ScSiTe3 (R-3): calculated and measured properties

Lattice constant c: calculated: HSE06+D3 21.91 Å | expt.: 21.292 Å (hexagonal)
Lattice constant a: calculated: HSE06+D3 6.997 Å | expt.: 7.006 Å (hexagonal); 6.996 Å (powder, X-ray diffraction)